ilmenite-type potassium metaantimonate(10-11), thickness t = 9.1 Å
functional: GGA-PBEsol
E$_{vac}$ − E$_{CBM}$: 2.22 eV

Cd$_2$HgS$_2$Se(11-20) (P3m1), thickness t = 6.3 Å
functional: PBE+D3
E$_{vac}$ − E$_{CBM}$: 4.23 eV

BiSbTe$_3$ (R3m), 2D sheet, number of layers: 1
functional: r²SCAN+D3(BJ)
remark: doubtful
E$_{vac}$ − E$_{CBM}$: 4.29 eV

Cd2Zn3S4Te (R3m), (11-20) surface, 8.1 Å film
functional: GGA-PBE
E$_{vac}$ − E$_{CBM}$: 3.95 eV

GeSi$_3$(001) (P2/m), 13.4-Å-thick slab passivated with hydrogen
functional: revPBE
E$_{vac}$ − E$_{CBM}$: 3.65 eV

hexagonal cadmium(II) selenide(11-20), thickness t = 4.3 Å
functional: DFT-LDA
E$_{vac}$ − E$_{CBM}$: 4.07 eV
observed: CdSe (P63mc): electron affinity = 4.87 eV (photoemission ionisation energy minus band gap)

Sc2S3 (C2/m), (010) surface, 21.9 Å film
functional: vdW-DF-cx
E$_{vac}$ − E$_{CBM}$: 4.24 eV

Al4PAs2Sb (P3m1), (11-20) surface, 8.2 Å film
functional: PBE0@PBE
E$_{vac}$ − E$_{CBM}$: 3.23 eV

Al$_3$Sb$_2$As(11-20) (P3m1), thickness t = 8.6 Å
functional: GGA-PBE
E$_{vac}$ − E$_{CBM}$: 4.12 eV

zinc monoxide (ZnO), (10-10) face, thickness t = 11.2 Å
functional: PBE+D4
E$_{vac}$ − E$_{CBM}$: 4.88 eV
observed: electron affinity = 4.6 eV ((10-10) face)

strontium difluoride (SrF$_2$), thin film exposing the (111) face, around 10 Å in thickness
functional: GGA-PBEsol
E$_{vac}$ − E$_{CBM}$: 1.29 eV

GeSi$_3$C$_3$Sn(11-20) (R3m), thickness t = 8.4 Å
functional: DFT-LDA
E$_{vac}$ − E$_{CBM}$: 4.59 eV

PbF2 (P41212), (001) surface, 10.0 Å film
functional: GGA-PBEsol
E$_{vac}$ − E$_{CBM}$: 2.45 eV

muriate of potash (KCl), thin film exposing the (110) face, ≈9 Å thick, K → Cs substitution at the outermost K sites
functional: r²SCAN
E$_{vac}$ − E$_{CBM}$: 0.41 eV

AuScGe(11-20) (P6$_3$mc), thickness t = 8.7 Å
functional: GGA-PBE
E$_{vac}$ − E$_{CBM}$: 4.04 eV

diantimony triselenide (Sb$_2$Se$_3$) (Pnma), 2D sheet, 2-layer
functional: r²SCAN+D4
E$_{vac}$ − E$_{CBM}$: 4.19 eV
observed: Sb2Se3 (Pnma): electron affinity = 4.15 eV

Cd$_4$As$_2$S(11-20) (P3m1), thickness t = 4.4 Å
functional: GGA-PBE
E$_{vac}$ − E$_{CBM}$: 3.25 eV

Pt$_4$Se$_3$STe$_4$, 2D sheet
functional: GGA-PBE
remark: doubtful
E$_{vac}$ − E$_{CBM}$: 4.75 eV

zirconium titanate (ZrTiO$_4$) (Pmma), (100) face, thickness t = 5.8 Å
functional: GGA-PBE
E$_{vac}$ − E$_{CBM}$: 4.15 eV

Pb2Sn2I7Br, sheet
functional: HSEsol
remark: doubtful
E$_{vac}$ − E$_{CBM}$: 3.99 eV

GeBiSbTe4 (Pm), sheet, 1 layer
functional: rev-vdW-DF2
remark: doubtful
E$_{vac}$ − E$_{CBM}$: 4.41 eV

germanium(II) telluride (GeTe), thin film exposing the (11-20) face, ≈13 Å thick, Ge → Pb substitution at the outermost Ge sites
functional: RPBE
E$_{vac}$ − E$_{CBM}$: 3.49 eV

Pb$_5$SSe$_2$Te$_2$(010) (R3m), thickness t = 6.6 Å
functional: DFT-LDA
E$_{vac}$ − E$_{CBM}$: 4.33 eV

ScInN2 (P4/mmm), (110) surface, 11.4 Å film
functional: GGA-PBEsol
E$_{vac}$ − E$_{CBM}$: 3.78 eV

corundum-type In2O3 (R-3c), (10-11) surface, 9.2 Å film
functional: GGA-PBE
E$_{vac}$ − E$_{CBM}$: 5.71 eV
observed: In2O3 (Ia-3): electron affinity = 4.45 eV

monoclinic ordered In<sub>0.5</sub>Ga<sub>0.25</sub>Al<sub>0.25</sub>As (Cm), (010) slab, 6.2 Å thick
functional: r²SCAN
E$_{vac}$ − E$_{CBM}$: 4.67 eV

Cd$_2$CaAs$_2$(11-20) (P-3m1), thickness t = 6.7 Å
functional: BLYP
E$_{vac}$ − E$_{CBM}$: 4.00 eV

CdI2-type hafnium(IV) selenide, 2D sheet, 2-layer
functional: PBE+D3(BJ)
E$_{vac}$ − E$_{CBM}$: 5.02 eV

BiSbSe$_3$ (R3m), 2D sheet, 3-layer
functional: r²SCAN+D3(BJ)
remark: doubtful
E$_{vac}$ − E$_{CBM}$: 4.91 eV

chalcopyrite silver selenogallate(110), thickness t = 8.4 Å
functional: r²SCAN
E$_{vac}$ − E$_{CBM}$: 4.14 eV

zinc-blende mercury(II) selenide(110), thickness t = 13.0 Å
functional: GGA-PBEsol
E$_{vac}$ − E$_{CBM}$: 5.02 eV

argutite (germanium(IV) oxide), (100) face, thickness t = 8.8 Å
functional: PBE+D3(BJ)
E$_{vac}$ − E$_{CBM}$: 6.73 eV